DFT results

MgCuSTe (space group P4/mmm), P = 1.5 GPa by HSE06 -> calculated band gap 0.00 eV
L12 LaSn3 (space group Pm-3m) by MACE-MPA-0 (machine-learned potential) -> shear modulus (Hill average) 22.67 GPa, Young's modulus (Hill average) 59.32 GPa, elastic constant C11 71.27 GPa, elastic constant C12 41.81 GPa, elastic constant C44 30.26 GPa, Poisson's ratio (Hill average) 0.308; vs observed: Young's modulus = 64 GPa (nanoindentation), C11 = 70.5 GPa (295 K, inelastic neutron scattering), C12 = 42 GPa (295 K, inelastic neutron scattering), C44 = 33.5 GPa (295 K, inelastic neutron scattering)
C6H5ClN2 (space group P-1) by r2SCAN+D3(BJ) (remark: without LO-TO splitting) -> highest zone-center phonon frequency 3238 cm-1
Sc5PSe4 (space group I4/m), +1.6% [100] uniaxial strain by LDA -> density of states within about 0.2 eV of the Fermi level 0.521 states/eV per atom
BaTi2GaO6 (space group Cm) by HSE06 -> net magnetic moment 0.10 μB/atom
CmCl3 (space group P63/m) by LDA+U+SOC -> net magnetic moment 1.65 μB/atom
Y3Fe2Au (space group P4/mmm), cell parameters taken from Y3Ru2Au by HSEsol -> calculated band gap 0.00 eV
SnGe5SeTe5 (space group Cm), uniaxial [001] strain of +3%, laterally clamped by PBEsol -> calculated smallest direct gap 0.485 eV
AsS2 (space group P-3m1) by PET-MAD-S 1.6 (machine-learned potential) (remark: doubtful: it includes the strain energy of another functional's geometry) -> formation energy 0.00 eV/atom
MoNi2Ag (space group P4/mmm), cell parameters taken from MoNi2Zn by rMS-RPBEl -> calculated band gap 0.00 eV
In2GeO2 (space group I4/mmm) by r2SCAN -> formation energy -0.76 eV/atom
titanium monophosphide (space group Fm-3m), cell parameters taken from ScP by r2SCAN -> elastic constant C44 54.40 GPa, Poisson's ratio (Hill average) 0.153, longitudinal speed of sound in a polycrystal 6.062 km/s, transverse speed of sound in a polycrystal 3.879 km/s, elastic Debye temperature 476.6 K
CoNi7 (space group Fm-3m) by PBEsol (remark: without LO-TO splitting) -> highest zone-center phonon frequency 311 cm-1
MgZn5Se2Te4 (space group P3m1), cell parameters taken from MgCd5Se2Te4 by PBEsol -> elastic constant C33 55.64 GPa, elastic constant C44 16.17 GPa
MnRuZn4 (space group Immm) by PBEsol (remark: not the ground state) -> volume 13.3 Å³/atom
SrCa2PbTe4 (space group P2/m) by HSE12s -> calculated smallest direct gap 2.703 eV
Zr2OsCo (space group R-3m) by HISS (remark: not the ground state) -> net magnetic moment 0.00 μB/atom
Rb3CrO4 (space group I-42m) by r2SCAN -> largest spin moment on one atom 0.939 μB, median energy of the optical transitions 7.111 eV
Ag6BiAsO8 (space group R3) by PBEsol (remark: doubtful: it relaxed to a cell whose proportions differ from the given one's by over 8%) -> calculated band gap 0.00 eV
distrontium stannate (space group P21/c), uniaxial [010] strain of +1.6%, laterally clamped by r2SCAN -> mean electron effective mass 0.41 m_e
Cu2Al4AsPSe4 (space group C222) by PBEsol -> mean electron effective mass 0.18 m_e
C10H12As2O4 (space group P-1) by HISS+SOC (remark: doubtful) -> hole mass (harmonic mean over directions) 3.368 m_e
Fe2Sb3 (space group R-3c) by BLYP -> net magnetic moment 0.22 μB/atom
YScTl2S4 (space group P2/m) by PBEsol -> formation energy -1.45 eV/atom